{"compound": "rock-salt calcium selenide", "system": "(110) surface plane, 8.3 Å film", "method": "DFT (PBEsol)", "calculated band gap [eV]": 1.96, "experimental value": "bulk CaSe (NaCl structure, Fm-3m): band gap 3.85 eV (2 K, indirect, X-Gamma)"}
{"compound": "monoclinic In₂N₄ScY", "space_group": "Cm, No. 8", "method": "DFT (PBE)", "hole mass (harmonic mean over directions) [m_e]": 0.554}
{"compound": "PbCdSe2", "space_group": "R-3m", "method": "DFT (PBEsol)", "lattice constant a [Å]": 4.147, "lattice constant c [Å]": 20.22, "density [g/cm³]": 7.897, "mean distance to the nearest neighbour [Å]": 2.881, "shortest distance between two atoms [Å]": 2.831}
{"compound": "PtGe2", "space_group": "Pnnm", "method": "DFT (PBE)", "density of states within about 0.4 eV of the Fermi level [states/eV per atom]": 0.355}
{"compound": "rhombohedral magnesium germanium nitride", "space_group": "R3̄m, No. 166", "system": "(112̄0) surface plane, 5.9 Å film", "method": "DFT (PBEsol)", "calculated smallest direct gap [eV]": 0.847, "experimental value": "MgGeN2 (Pna21): band gap 4.28 eV (film, optical transmittance)"}
{"compound": "cubic FeMnPdSi", "space_group": "F4̄3m, No. 216", "method": "DFT (PBEsol)", "density of states within about 0.2 eV of the Fermi level [states/eV per atom]": 0.415, "mean Fermi velocity [10⁵ m/s]": 4.203, "spin polarisation near the Fermi level [%]": 56.90, "largest spin moment on one atom [μB]": 3.110}
{"compound": "rhombohedral AgAl₆", "space_group": "R3̄, No. 148", "system": "(112̄0) surface plane, 11.3 Å film", "method": "revPBE", "remark": "doubtful: it includes the strain energy of another functional's geometry", "surface energy [J/m2]": 0.79}
{"compound": "orthorhombic AlGaN₂", "space_group": "Pmc2₁, No. 26", "system": "(010) surface plane, 5.5 Å film", "method": "r2SCAN meta-GGA", "ionization potential [eV]": 5.95}
{"compound": "trigonal BiC₂V", "space_group": "P3m1, No. 156", "system": "freestanding sheet, 1 layer", "method": "PBE+D3(BJ)", "density of states within about 0.2 eV of the Fermi level [states/eV per atom]": 0.517}
{"compound": "trigonal Al₃Pt₂", "space_group": "P3̄m1, No. 164", "system": "neutral Al antisite on the Pt site, 30-atom cell, Al-rich", "method": "DFT (PBEsol)", "formation energy [eV]": 0.32}
{"compound": "orthorhombic AuLiS", "space_group": "Fddd, No. 70", "method": "HSE06 hybrid DFT", "calculated widest gap near the Fermi level [eV]": 2.333, "calculated gap between filled and empty levels [eV]": 2.333}
{"compound": "monoclinic barium carbonate", "space_group": "C2/m, No. 12", "system": "(100) surface plane, 6.7 Å film", "method": "DFT (PBEsol)", "electron affinity [eV]": 1.48}